Simulation summary

| Formula | Symmetry | System | Functional | Energy above the Pourbaix hull at pH = 13 and E = 1 V [eV per atom] | Fraction of non-O, non-H atoms dissolved or released as gas at pH 13 and 1 V [%] | PBR based on oxygen-containing solid products (pH 13, 1 V) |
|---|---|---|---|---|---|---|
| K<sub>2</sub>Mn<sub>7</sub>Fe<sub>4</sub>O<sub>20</sub>(OH)<sub>2</sub> | P1, No. 1 | pH: 13 | a Pourbaix diagram (r2SCAN+U, with tabulated energies of ions and oxides) | 0.04 | 6 | 0.9 |